MgTiN$_2$ (space group R$\bar{3}$m, no. 166), neutral V$_\text{N}$, at the N-rich extreme / r2SCAN / formation enthalpy 2.71 eV
Cd$_2$SnSiN$_4$(010) slab (space group Pmn2$_1$, no. 31) / the study of adsorption in HSE06 (starting from r²SCAN's structures) / CO adsorption energy (HSE06) -0.66 eV
Li$_5$Sn$_2$ (space group R$\bar{3}$m, no. 166) / r2SCAN / mean atomic volume 18.0 Å³ per atom [expt.: volume 18.37 Å³/atom (diffraction)]
NbMoB$_3$ (space group Cmcm, no. 63) / r2SCAN / shear elastic modulus 217 GPa / tensile modulus 527 GPa
LaPd$_2$P$_2$ (space group I4/mmm, no. 139) / r2SCAN / mass density 7.79 g/cm3 / E$_{hull}$ (compound itself excluded from the hull) 17 meV per atom / cohesive energy 4.87 eV/atom / DOS at the Fermi level 0.29 per eV per atom
NaSi2N3 (space group Cmc21) / r2SCAN / magnetization M 0.00 μB/atom
PtAs$_2$(210) slab (space group Pa$\bar{3}$, no. 205) / r2SCAN (remark: may be polar) / γ$_{surf}$ 1.52 J/m^2
Li$_3$CoMn$_2$O$_6$ (space group C2, no. 5) / HSE06 / calculated bandgap energy 2.64 eV